formula & space group & case & method & remark & result & measured \\
\hline
C$_{6}$Cl$_{8}$O$_{4}$ & P-1 & - & r²SCAN+D3(BJ) & doubtful & mean electron mass 6.16 m_e & - \\
LiLuNiGe & F-43m & - & HSE06 & - & energy of formation -0.62 eV/atom & - \\
Sc$_{2}$IrNi$_{2}$Pt & C2/c & sheared by +3.38% between the [001] and [010] axes & vdW-DF-C09 & - & density of states within about 0.4 eV of the Fermi level 0.866 states/eV per atom & - \\
NbMnRhAl & F-43m & - & PBEsol & - & bulk modulus 226 GPa & - \\
Hf$_{2}$Ni$_{2}$Au & P4/mbm & (100) biaxial strain, ε = -3% & r²SCAN & doubtful & energy relative to the unstrained cell 27.22 meV/atom & - \\
GaB3N3As & P3m1 & - & HSE06 & doubtful: it includes the strain energy of another functional's geometry & energy of formation -0.19 eV/atom & - \\
BaAl2Zr2O8 & P-3 & - & evGW0@PBEsol & - & theoretical band gap 6.31 eV & - \\
YHf$_{2}$Al$_{4}$ & I4/mmm & - & MACE-MPA-0 (machine-learned potential) & - & bulk modulus 98 GPa & - \\
C16H11IO & P1 & - & HSE06+BSE & - & binding energy of the lowest direct exciton 1.720 eV; energy of the lowest bright exciton 2.208 eV & - \\
CoPd$_{2}$Ni$_{9}$ & I4/mmm & I4/mmm ordering, 67% unlike pairs & EAM (force field) & - & transverse speed of sound in a polycrystal 2.691 km/s; elastic Debye temperature 395.7 K & - \\
Ru$_{3}$Rh$_{2}$Co$_{2}$ & C2/m & - & PBEsol & - & density of states within about 0.2 eV of the Fermi level 1.261 states/eV per atom; spin polarisation near the Fermi level -7.68 %; largest spin moment on one atom 1.110 μB & - \\
Zr$_{3}$VSi$_{4}$C$_{8}$ & P1 & - & SevenNet-l3i5 (machine-learned potential) & - & energy of formation -0.11 eV/atom & - \\
Sr$_{2}$CoGe & R3m & - & PBEsol & doubtful: differences from other cells or methods may come from unequal k-meshes, smearings or other settings & elastic constant C44 3.60 GPa & - \\
Al$_{8}$P$_{3}$Sb$_{5}$ & P3m1 & - & PET-OMAD-S (machine-learned potential) & - & elastic constant C44 25.86 GPa; Poisson's ratio (Hill average) 0.293; Vickers hardness (empirical estimate) 4.367 GPa; longitudinal speed of sound in a polycrystal 5.152 km/s; transverse speed of sound in a polycrystal 2.788 km/s; elastic Debye temperature 314.3 K & - \\
CsMg$_{2}$Zn$_{2}$Bi$_{3}$ & R-3m & - & r²SCAN & - & volume 32.2 Å³/atom & - \\
gallium selenide (GaSe) & I4/mmm & - & PBEsol & - & volume 19.9 Å³/atom & GaSe (P63/mmc): volume 24.24 Å³/atom (diffraction) \\
GaAlBi$_{2}$ & Pmm2 & (001) biaxial strain, ε = -1.5% & PBEsol & - & mean in-plane stress, positive in tension -0.918 GPa & - \\
Pd$_{6}$NiGa & P4/mmm & - & PBEsol & - & volume 13.9 Å³/atom & - \\
AgCuZn4 & C2/m & -3% biaxial strain in the (100) plane & PBEsol & - & density of states within about 0.2 eV of the Fermi level 0.213 states/eV per atom; mean in-plane stress, positive in tension -4.228 GPa & - \\
CrPd$_{6}$In & P4/mmm & ε_[100] = +0.5%, uniaxial & GAM & - & net moment 0.00 μB/atom & - \\
In$_{6}$GaBi & P4/mmm & (100) biaxial strain, ε = +1.5% & PBEsol & doubtful & energy relative to the unstrained cell 1.561 meV/atom & - \\
CdHg3Te4 & Amm2 & - & optB88-vdW & doubtful: it includes the strain energy of another functional's geometry & energy of formation -0.15 eV/atom & - \\
C$_{26}$H$_{10}$N$_{4}$ & P-1 & under 8 GPa & r²SCAN+D3(BJ) & - & volume 8.2 Å³/atom & C26H10N4 (P-1) at ambient pressure: volume 12.45 Å³/atom (100 K, diffraction) \\
lead telluride (PbTe) & P6$_{3}$/mmc & ε_[0001] = -2%, uniaxial & PBEsol & - & energy relative to the unstrained cell 1.743 meV/atom; uniaxial stress, positive in tension -0.798 GPa & - \\